Simulation summary

Crystal & Space group & Case & Theory & Remark & Result & expt. \\
\hline
Ag2HgGeSeTe3 & Cm & (010) slab, 13.3 Å thick layer & PET-MAD-S 1.6 (machine-learned potential) & - & surface energy σ 0.31 J/m2 & - \\
LaCu2InO4 & P-3m1 & (11-20) surface, 9.0 Å film & MACE-MPA-0 (machine-learned potential) & - & surface energy σ 0.57 J/m2 & - \\
Fe3CoB4 & Cm & - & r²SCAN & doubtful: it relaxed to a cell whose proportions differ from the given one's by over 8% & atomic volume 8.0 Å^3/atom & - \\
Mn3Fe8Si5 & Pm-3m & neutral Si vacancy (site 2 of 3), 32-atom cell & r2SCAN+rVV10 & doubtful & mean density of states in a window of roughly ±0.4 eV centred on EF 0.517 states/eV per atom; spin polarization ratio near the Fermi energy 73.99 %; total magnetization of the cell 14.02 μB; highest spin magnetic moment among all atomic sites 2.746 μB & - \\
CaSc2O4 & I4_1/amd & Se substituting for O (SeO), 1-in-16 replacement & HSE & - & cell parameter a 6.490 angstrom; c 9.191 angstrom; mean distance between the dopant and its 4 nearest neighbours 2.638 angstrom; change in average atomic volume 3.301 % & - \\
Sc2Se3 & R-3m & freestanding sheet, 2L & LDA & - & IP 6.43 eV & - \\
Ti6MoCo5 & Immm & - & r²SCAN & - & mean density of states in a window of roughly ±0.4 eV centred on EF 0.558 states/eV per atom; spin polarization ratio near the Fermi energy 55.05 %; highest spin magnetic moment among all atomic sites 1.231 μB & - \\
C14 Be2W & P63/mmc & neutral H interstitial, 36-atom cell, Be-rich & SOGGA & doubtful: it includes the strain energy of another functional's geometry & formation energy 0.40 eV & - \\
LaRhNiSnSb & P4/nmm & - & GGA-PBEsol & - & bulk elastic modulus 119 GPa & - \\
MnNiS4 & Imma & N substituting for S (NS) (next to 2 Mn and 1 Ni), doped with 6.25% nitrogen & r²SCAN & not the ground state & cell parameter a 6.586 angstrom; cell parameter along the b axis 6.738 angstrom; c 9.400 angstrom; mean distance between the dopant and its 3 nearest neighbours 1.897 angstrom; change in average atomic volume -2.764 % & - \\
InAl3As4 & P3m1 & (11-20) slab, 4.1 Å thick layer & LDA & doubtful: it includes the strain energy of another functional's geometry & surface energy σ 0.69 J/m2 & - \\
MnSb2O6 & P-31m & - & r2SCAN+rVV10 & - & highest spin magnetic moment among all atomic sites 4.584 μB & MnSb2O6 (trigonal chiral P321): ordered moment 4.6 μB (for Mn, 2.6 K, neutron powder diffraction) \\
Cd4HgS3Se2 & Cm & Zn substituting for Cd (ZnCd) (next to 4 Se), 1-in-12 replacement & PBEsol+D3(BJ) & - & theoretical widest DOS gap near the Fermi level EF 0.238 eV; theoretical gap between the highest occupied and lowest unoccupied levels 0.238 eV & - \\
Cs4IrS2O2 & P-1 & - & HSEsol & - & highest spin magnetic moment among all atomic sites 0.456 μB & - \\
BaCaZn & P4/nmm & (110) surface, 10.9 Å film & HSE & doubtful: it includes the strain energy of another functional's geometry & surface energy σ 0.41 J/m2 & - \\
SrZnSi & P6_3/mmc & neutral C interstitial (C_i), vs. pure elements, 24 atoms/cell & SevenNet-0 (machine-learned potential) & - & formation energy 2.13 eV & - \\
ZrTi2VN4 & F222 & neutral N vacancy (Vac_N) (next to 3 Ti, 1 V and 2 Zr), vs. pure elements, 32 atoms/cell & GGA-PBEsol & - & formation energy 2.60 eV & - \\
Fe3Pd2Pt2Ni2 & Cm & - & PBEsol+DMFT & - & theoretical band gap Eg 0.00 eV & - \\
Ag2FeSnSe4 & Pmn2_1 & vanadium substituting for Sn, 1-in-4 replacement & r²SCAN & - & total magnetization of the cell 1 μB; highest spin magnetic moment among all atomic sites 3.400 μB & - \\
Cs2PdS2 & Immm & (010) surface, 18.4 Å film & SevenNet-0 (machine-learned potential) & - & surface energy σ 0.31 J/m2 & - \\
Ga7AlSb8 & Amm2 & Ge substituting for Ga (GeGa) (site 3 of 4), 1-in-14 replacement & r2SCAN+SOC & doubtful: it includes the strain energy of another functional's geometry & substitution energy E_sub 1.08 eV & - \\
Ga6PAs2Sb3 & P1 & Te substituting for Sb (TeSb) (site 3 of 3), 1-in-6 replacement & r²SCAN & doubtful & substitution energy E_sub 0.14 eV & - \\
Pd2PtF9 & P321 & - & r²SCAN & - & mean density of states in a window of roughly ±0.4 eV centred on EF 0.320 states/eV per atom & - \\
AsP & - & neutral P vacancy in a sheet, 32-atom cell & GGA-PBEsol & doubtful: a missing or small moment may come from starting with too little spin, or none & work function 5.31 eV & - \\
Sr2Zn3As2O2 & I4/mmm & (100) slab, 8.1 Å thick layer & r²SCAN & - & IP 3.90 eV & - \\
TiIrZn2 & P21/m & (001) surface, 10.0 Å film & LDA & - & mean density of states in a window of roughly ±0.2 eV centred on EF 0.500 states/eV per atom & - \\
SnSi5C3Ge3 & Pmm2 & As substituting for C (AsC) (site 1 of 3), 1-in-12 replacement & PET-OMAD-S (machine-learned potential) & - & substitution energy E_sub -0.39 eV & - \\
NpTe & Fm-3m & (110) slab, 8.6 Å thick layer & HSE & - & theoretical band gap Eg 0.00 eV & - \\
Mg3BN3 & P4/mmm & - & GGA-PBEsol & - & formation enthalpy -0.87 eV per atom & - \\
YNi2Ga & - & (11-20) slab, thickness: approx. 12 Å, indexing: ordered cell, substitution: Al for outermost Ga & GGA-PBEsol & - & ⟨dNN⟩ 2.468 angstrom; out-of-plane distance between the outermost atoms 10.26 angstrom; minimum distance d_min from a substitution site to any atom in the rest of the slab 2.418 angstrom & - \\
Mg2MnCl6 & C2/m & freestanding sheet, 1-layer-thick film & vdW-DF-C09 & doubtful: it includes the strain energy of another functional's geometry & formation enthalpy -1.81 eV per atom & - \\
Sr2Au2Bi & Cmmm & - & PET-OMat-S (machine-learned potential) & - & formation enthalpy -0.80 eV per atom & - \\